Calculated properties

Calculations on wurtzite ZnTe (P6<sub>3</sub>mc) (under an applied pressure of 1.5 GPa) with HSE06@PBE yield a theoretical smallest valence-to-conduction band gap at the same k-point of 2.384 eV. As measured, ZnTe (P63mc) has a band gap of 2.3 eV (nanostructure, micro-photoluminescence of single nanowires at room temperature).

Calculations on Cs2AgYCl6 (Fm-3m) with PBE0@PBE yield a theoretical smallest valence-to-conduction band gap at the same k-point of 6.774 eV.

With r2SCAN meta-GGA, we obtain for rock salt NaBr a theoretical smallest valence-to-conduction band gap at the same k-point of 4.942 eV. Measurements on it find a band gap of 7.4 eV.

Calculations on ZB GaAs (biaxially strained by -3% in the (111) plane) with PW91 yield a theoretical smallest valence-to-conduction band gap at the same k-point of 0.436 eV. In the lab, unstrained GaAs (cubic, F-43m) shows a band gap of 1.35 eV.

With GGA-PBEsol, we obtain for zinc blende InP (F-43m) (+2.4% strain along [111], no Poisson relaxation) a theoretical smallest valence-to-conduction band gap at the same k-point of 0.369 eV. As measured, unstrained InP (F-43m) has a band gap of 1.35 eV (300 K).

With GGA-PBEsol, we obtain for zinc blende ZnSe (F-43m) ((001) in-plane biaxial strain of +2.25%, no out-of-plane cell relaxation) a theoretical smallest valence-to-conduction band gap at the same k-point of 1.015 eV. In the lab, unstrained ZnSe (cubic, F-43m) shows a band gap of 2.67 eV (300 K).

Calculations on Al<sub>2</sub>AsSb (P-4m2) with GW (G0W0 from PBE) yield a theoretical smallest valence-to-conduction band gap at the same k-point of 1.305 eV.

With HSE06@PBE, we obtain for smithsonite (ZnCO<sub>3</sub>) a theoretical smallest valence-to-conduction band gap at the same k-point of 6.856 eV.

With DFT-LDA, we obtain for Ba2NH (R-3m) a theoretical smallest valence-to-conduction band gap at the same k-point of 1.161 eV.

Calculations on half-Heusler ScNiSb (F-43m) (at 10 GPa) with LDA+SOC yield a theoretical smallest valence-to-conduction band gap at the same k-point of 1.425 eV.

With HSE06@PBE, we obtain for GaAlN<sub>2</sub> (R-3m) (biaxially strained by +2% in the (11-20) plane) a theoretical smallest valence-to-conduction band gap at the same k-point of 3.749 eV.

Calculations on Ca3NSb (Pm-3m) (+1.6% uniaxial strain along [001], other dimensions held) with HSE06 hybrid DFT yield a theoretical smallest valence-to-conduction band gap at the same k-point of 1.083 eV.

Calculations on cubic SrCl<sub>2</sub> with HSE06@PBE yield a theoretical smallest valence-to-conduction band gap at the same k-point of 6.859 eV. In experiments on it, the band gap is 7.5 eV (Cl K and L2).

Calculations on K<sub>2</sub>SrC<sub>2</sub>O<sub>6</sub> (R-3m) with r2SCAN meta-GGA yield a theoretical smallest valence-to-conduction band gap at the same k-point of 4.509 eV.

With PBE0@PBE, we obtain for LiZnN (F-43m) ((111) in-plane biaxial strain of +3%, no out-of-plane cell relaxation) (remark: doubtful: a single step from semilocal orbitals may not be sound here) a theoretical smallest valence-to-conduction band gap at the same k-point of 2.080 eV. In the lab, unstrained LiZnN (F-43m) shows a band gap of 1.91 eV (at an unstated temperature).

With HSE06 hybrid DFT, we obtain for CdMgSe<sub>2</sub> (R3m) a theoretical smallest valence-to-conduction band gap at the same k-point of 2.344 eV.

With GW (G0W0 from PBE), we obtain for halite (NaCl) a theoretical smallest valence-to-conduction band gap at the same k-point of 8.118 eV. In experiments on it, the band gap is 8.6 eV (NaCl structure).

With PBEsol+D3(BJ), we obtain for wurtzite ZnS (biaxially strained by +2% in the (0001) plane) a theoretical smallest valence-to-conduction band gap at the same k-point of 2.172 eV. Experiment gives unstrained ZnS (2H, P63mc) a band gap of 3.91 eV (2 K, gap at Gamma).

With HSEsol, we obtain for TiSiC2 (R3m) (+1.5% biaxial strain in the (0001) plane) a theoretical smallest valence-to-conduction band gap at the same k-point of 2.267 eV.

With GGA-PBEsol, we obtain for Sc<sub>2</sub>InN<sub>3</sub> (Immm) a theoretical smallest valence-to-conduction band gap at the same k-point of 1.591 eV.

With GLLB-SC, we obtain for spinel MgGa<sub>2</sub>O<sub>4</sub> (Fd-3m) a theoretical smallest valence-to-conduction band gap at the same k-point of 6.098 eV.

Calculations on cubic BaF<sub>2</sub> (Fm-3m) (under an applied pressure of 10 GPa) with LAK yield a theoretical smallest valence-to-conduction band gap at the same k-point of 7.674 eV. In the lab, BaF2 (Fm-3m) at ambient pressure shows a smallest direct gap of 11.0 eV (far-UV reflectance).

Calculations on villiaumite (NaF) with GGA-PBE yield a theoretical smallest valence-to-conduction band gap at the same k-point of 6.086 eV. As measured, it has an optical gap of 10.71 eV.

With HSE06@PBE, we obtain for B<sub>2</sub>NP (P-4m2) (-1% [001] uniaxial strain) a theoretical smallest valence-to-conduction band gap at the same k-point of 1.332 eV.

Calculations on GaBAsSb (R3m) (biaxially strained by +1.6% in the (0001) plane) with HSE06@PBE yield a theoretical smallest valence-to-conduction band gap at the same k-point of 1.251 eV.

Calculations on rock salt KF with GGA-PBE yield a theoretical smallest valence-to-conduction band gap at the same k-point of 5.977 eV. Experimentally, KF (Fm-3m) has a band gap of 10.7 eV (rocksalt).

Calculations on In2AlP3 (I-4m2) with PBE0@PBE yield a theoretical smallest valence-to-conduction band gap at the same k-point of 2.803 eV.

Calculations on B1 CaSe (under an applied pressure of 6 GPa) with r2SCAN meta-GGA yield a theoretical smallest valence-to-conduction band gap at the same k-point of 3.314 eV. In experiments on CaSe (Fm-3m) at ambient pressure, the smallest direct gap is 4.9 eV.

With HSEsol, we obtain for ZrO<sub>2</sub> (P4<sub>2</sub>/nmc) a theoretical smallest valence-to-conduction band gap at the same k-point of 5.774 eV. In the lab, ZrO2 (tetragonal, P42/nmc) shows a smallest direct gap of 5.87 eV (film, nanostructure, 5 nm layers in Al2O3 nanolaminate, Al2O3 absorption subtracted, optical transmission and reflection).

With HSE06@PBE, we obtain for LiBSiO<sub>4</sub> (I-4) ((001) in-plane biaxial strain of +1.6%, no out-of-plane cell relaxation) a theoretical smallest valence-to-conduction band gap at the same k-point of 8.727 eV.

With HSE06@PBE, we obtain for Li<sub>2</sub>CN<sub>2</sub> (I4/mmm) (+2% [001] uniaxial strain) a theoretical smallest valence-to-conduction band gap at the same k-point of 4.875 eV.

With HSE06@PBE, we obtain for Al<sub>3</sub>NAs<sub>2</sub> (I-4m2) a theoretical smallest valence-to-conduction band gap at the same k-point of 1.039 eV.